Computed values

GGA-PBE run on cubic VN finished: mass per unit volume = 6.185 g cm⁻³, mean NN distance = 2.058 Å, a-axis length = 4.116 Å, ⟨d⟩ from the N site to its 6 NNs = 2.058 Å [lab value: density = 6.13 g/cm³ (face-centred cubic), a = 4.1 Å (fcc)]
GGA-PBE run on NbWS4, sheet finished: work function φ = 5.91 eV
PET-OMat-S (machine-learned potential) run on Ag3SbTe4 [Pm-3m, #221] finished: shear modulus (VRH average) = 14.96 GPa, aggregate Young's modulus Y (VRH) = 41.19 GPa, elastic stiffness constant C11 = 104.8 GPa, elastic stiffness constant C12 = 31.15 GPa, elastic stiffness constant C44 = 7.33 GPa
GGA-PBEsol run on Zn2Cd4S3Se3 [P3m1, #156] finished: a-axis length = 4.091 Å, unit-cell parameter c = 20.31 Å, mass per unit volume = 5.152 g cm⁻³, mean NN distance = 2.482 Å, shortest bond length from Cd to its first coordination sphere = 2.509 Å, distance from Cd to its farthest first-shell neighbor = 2.636 Å
GGA-PBE run on fcc Nb finished: near-Fermi-level density of states (DOS, window half-width ≈ 0.2 eV) = 1.527 states/eV per atom, ⟨v_F⟩ = 4.876 10⁵ m/s
LDA run on PbClBr [P4/nmm, #129] (remark: without LO-TO splitting) finished: ω_max(Γ) = 175 cm^-1
GLLB-SC run on orthorhombic NbKO3 finished: theoretical min. direct gap = 4.851 eV
rev-vdW-DF2 run on Ge2InSbTe5 [P-3m1, #164], +2.4% biaxial strain in the (0001) plane finished: volume per atom = 30.5 Å^3/atom
revPBE run on VLiF4 [I4_1/a, #88], spins ferromagnetic (remark: doubtful: it includes the strain energy of another functional's geometry) finished: formation enthalpy = -2.65 eV/atom
PET-OMAD-S (machine-learned potential) run on Nb2TaZrN4 [R-3m, #166] finished: formation enthalpy = -1.36 eV/atom
LDA run on Sn2In4Au3 [P-3m1, #164], +0.75% uniaxial strain along [0001] finished: near-Fermi-level density of states (DOS, window half-width ≈ 0.2 eV) = 0.371 states/eV per atom
r²SCAN run on CdSnS3, sheet (remark: doubtful) finished: work function φ = 6.87 eV
r²SCAN run on Ti2BiNaO6 [C2/m, #12], +2% biaxial strain in the (100) plane finished: theoretical min. direct gap = 3.241 eV [lab value: unstrained Bi0.5Na0.5TiO3 (rhombohedral perovskite, R3c): band gap = 3.07 eV (powder, UV-vis absorption)]
r²SCAN run on Ag2Cu2Al3 [I4mm], +0.5% biaxial strain in the (001) plane finished: perpendicular strain ε_⊥ along the (001) normal = -0.718 %
SevenNet-0 (machine-learned potential) run on Co2Ge [P6_3/mmc, #194], at 15 GPa finished: volume per atom = 10.8 Å^3/atom
PET-OMAD-S (machine-learned potential) run on Nb3TaCN3 [Pmm2, #25] finished: volume per atom = 10.8 Å^3/atom
GGA-PBEsol run on Au4VO4 [I-42m], +1% uniaxial strain along [001] finished: a-axis length = 8.122 Å, unit-cell parameter c = 4.068 Å, mass per unit volume = 11.17 g cm⁻³, mean NN distance = 1.957 Å, shortest bond length from O to its first coordination sphere = 1.733 Å, distance from O to its farthest first-shell neighbor = 1.733 Å
GGA-PBE run on ordered Mg0.25Zn0.75O [Cm, #8], +3% biaxial strain in the (001) plane finished: a-axis length = 12.32 Å, unit-cell edge length b = 3.392 Å, unit-cell parameter c = 5.577 Å, mass per unit volume = 4.681 g cm⁻³, mean NN distance = 2.009 Å, shortest bond length from O to its first coordination sphere = 1.996 Å
GGA-PBEsol run on Ti2Zr3HfN6 [Cm, #8], +1% biaxial strain in the (001) plane finished: distance from Ti to its farthest first-shell neighbor = 2.246 Å, perpendicular strain ε_⊥ along the (001) normal = -0.632 %
GGA-PBEsol run on Co2RhIr [P3m1, #156] (remark: doubtful: the average over energy may be far from the value at the Fermi level itself, and can even change the other way) finished: near-Fermi-level density of states (DOS, window half-width ≈ 0.2 eV) = 1.057 states/eV per atom
GGA-PBEsol run on Fe6TaSi6 [Cmmm, #65] finished: near-Fermi-level density of states (DOS, window half-width ≈ 0.4 eV) = 1.181 states/eV per atom, largest atomic spin magnetic moment = 1.137 Bohr magnetons
GGA-PBE run on In4Al4P4Sb3As [R3m], +1% biaxial strain in the (0001) plane, other dimensions held (remark: doubtful: the gap is so narrow that the bands may be crossed or inverted) finished: theoretical band-gap energy = 0.14 eV
SCAN run on TiTaWSi6 [P2], +3% uniaxial strain along [001] finished: near-Fermi-level density of states (DOS, window half-width ≈ 0.2 eV) = 0.332 states/eV per atom
GW (G₀W₀@PBE) run on rock-salt SrSe [Fm-3m, #225], +1% biaxial strain in the (001) plane finished: theoretical band-gap energy = 3.49 eV [lab value: unstrained SrSe (Fm-3m): band gap = 3.81 eV (single crystal, optical spectra)]
PET-MAD-S 1.6 (machine-learned potential) run on Si3C2Ge [P3m1] (remark: without LO-TO splitting) finished: ω_max(Γ) = 801 cm^-1
PET-OMat-S (machine-learned potential) run on orthorhombic NaOH finished: lowest zone-center optical phonon frequency (negative if imaginary) = -160.5 cm^-1
LDA run on TiZrCd2O4S2 [I4mm, #107] finished: lowest zone-center optical phonon frequency (negative if imaginary) = -170.2 cm^-1
PBE+U run on CuGd2Ge2O8 [Cm, #8] finished: largest atomic spin magnetic moment = 6.840 Bohr magnetons
r2SCANh run on ordered Cd0.5Hg0.5Te [P-4m2, #115] finished: theoretical min. direct gap = 0.632 eV
GGA-PBEsol run on ordered Hf0.75Zr0.25N [I4/mmm, #139] (remark: doubtful: it includes the strain energy of another functional's geometry) finished: formation enthalpy = -1.97 eV/atom
GGA-PBEsol run on defect chalcopyrite Al2HgSe4 [I-4, #82], -1.5% biaxial strain in the (110) plane (remark: without LO-TO splitting) finished: ω_max(Γ) = 377 cm^-1
GGA-PBE run on GeSb2Te4 [R-3m, #166], +0.5% biaxial strain in the (10-10) plane (remark: doubtful) finished: near-Fermi-level density of states (DOS, window half-width ≈ 0.2 eV) = 0.286 states/eV per atom